| crystal | space group | case | expt. | theory | result |
|---|---|---|---|---|---|
| Nb3TaNi4Sb4O24 | P2 | - | - | r²SCAN+U | energy of formation -2.13 eV/atom |
| PdYGeSi | Cmcm | - | - | r²SCAN+rVV10 | plasma frequency along a 5.54 eV; plasma frequency along b 2.65 eV; plasma frequency along c 5.52 eV; highest plasma frequency of any direction 5.54 eV |
| Sc2MnGeO6 | R3 | - | - | r²SCAN+U | shear modulus 88 GPa; Young's modulus 229 GPa |
| CuNi4Fe | C2/m | - | - | r²SCAN | volume 10.8 Å³/atom |
| copper tungstate (CuWO4) | P2_1/c | - | CuWO4 (triclinic cuproscheelite, P-1): bulk modulus = 139 GPa (high-pressure powder x-ray diffraction) | r²SCAN+U | bulk modulus 24 GPa |
| Al7Ga5O16 (11-20) | R3m | - | - | r²SCAN | surface energy 1.55 J/m2 |
| Pd2Ga2O7 | C2/m | - | - | HSE06 | theoretical least direct gap 3.23 eV |
| Nb6HfBaK3Rb3O21 | P1 | - | - | r²SCAN | net moment 0.00 μB/atom |
| pyrochlore Mn2Lu2O7 | - | temperature: 300 | - | r²SCAN+U | share of the heat-carrying phonons' scattering that is by four-phonon collisions at 300 K by the Boltzmann equation in r2SCAN+U 13.2 %; free path beyond which half of the heat is carried at 300 K by the Boltzmann equation in r2SCAN+U 57.3 nm |
| rhombohedral antimony | - | - | - | HSE06 with spin-orbit coupling | inversion energy by HSE06 (negative if inverted) -1.67 eV; band gap by HSE06 with spin-orbit coupling 0.00 eV; topological band gap by HSE06 0.00 eV |
| TlBa2NbO6 | I4/m | - | - | HSE06 | net moment 0.00 μB/atom |
| KInTe2 | I4/mcm | - | - | r²SCAN+rVV10 | change of the mean refractive index with pressure 64.81 10⁻³ per GPa; largest stress-optic coefficient 46.45 per TPa; largest acousto-optic figure of merit for longitudinal sound 114.84 10⁻¹⁵ s³/kg; largest Brillouin figure n⁷p²/ρv 2028 10⁻⁹ m² s/kg |
| Ga3AsS3 | Pmm2 | - | - | TASK | theoretical excess of the least direct gap over the band gap in TASK 0.00 eV |
| NbTiCrO6 | P3 | - | - | r²SCAN | net moment 0.00 μB/atom |
| Fe2SrSi2 | I4/mmm | - | - | r²SCAN | shear modulus 54 GPa; Young's modulus 122 GPa |
| IrMnSi3 | Pbcn | - | - | PBEsol | energy of formation -0.60 eV/atom |
| InCs3Sb2 | C2/m | - | - | r²SCAN | volume 51.8 Å³/atom |
| RuCo2VTaHfSrSb4 | R3m | - | - | PBEsol | bulk modulus 109 GPa |
| Sn2Zn2SbAs3 | C2 | - | - | r²SCAN+rVV10 | energy of formation -0.19 eV/atom |
| La3Sr8BaO12 | P4/mmm | - | - | r²SCAN | volume 17.4 Å³/atom |
| Ba16GeO17 | P2_1/m | - | - | r²SCAN+rVV10 | volume 21.0 Å³/atom |
| HgWS2 | R3m | - | - | r²SCAN+rVV10 | energy of formation -0.66 eV/atom |
| Nb2TaLiNa2O6 | Cmcm | - | - | r²SCAN | density 6.85 g/cm³; energy above competing phases 4 meV/atom; cohesive energy 5.97 eV/atom |
| TlCs2Sb3As4 | P2_12_12_1 | - | - | r²SCAN+rVV10 | theoretical band gap 0.94 eV |
| ZnZr3 | P4/mmm | - | - | r²SCAN | net moment 0.00 μB/atom |
| WRhPt | Imm2 | spin-orbit: if heavy | - | the Boltzmann equation for a metal (r²SCAN, scaled by Ziman's formula, with PBEsol's spin-orbit correction) | phonon-limited resistivity at 77 K by Ziman's formula in r2SCAN, with any correction for spin-orbit coupling 2.12 μΩ cm |
| VRh11O18 | P-3 | - | - | Meep, on r²SCAN+U with the gap of HSE06 | wire-grid extinction ratio at 365 nm 37.1 dB; wire-grid transmittance at 365 nm 59 % |
| La4As2O4S5 | P1 | - | - | a fit to the RPA's screening (on r²SCAN's bands) | inverse range of the screening 1.30 Å⁻¹ |
| Mo3Bi2Te3 | C2/m | - | - | r²SCAN+rVV10 | density 7.86 g/cm³; energy above competing phases 21 meV/atom; cohesive energy 4.00 eV/atom |
| Zn3As2Se6 | I-43m | - | - | r²SCAN | shear modulus 15 GPa; Young's modulus 39 GPa |
| Cs2RbAg2GaS4 | P21/c | - | - | r²SCAN+rVV10 | density 4.01 g/cm³; cohesive energy 3.38 eV/atom |
| ScAlB2O6 | R-3 | temperature: 300, grain: 20, mass of: Al, mass: 45.0 | - | Boltzmann equation in the hybrid HSE06, with Al's mass set to 45 | share of the lattice thermal conductivity that is tunnelling between modes at 300 K by the Boltzmann equation in HSE06, with one element's mass changed 1.95 %; share of the heat-carrying phonons' scattering that is by four-phonon collisions at 300 K by the Boltzmann equation in HSE06, with one element's mass changed 2.9 %; free path beyond which half of the heat is carried at 300 K by the Boltzmann equation in HSE06, with one element's mass changed 39.6 nm; lattice thermal conductivity along a at 300 K by the Boltzmann equation in HSE06, with one element's mass changed 20.17 W/(m K); lattice thermal conductivity along b at 300 K by the Boltzmann equation in HSE06, with one element's mass changed 20.17 W/(m K); lattice thermal conductivity along c at 300 K by the Boltzmann equation in HSE06, with one element's mass changed 16.24 W/(m K) |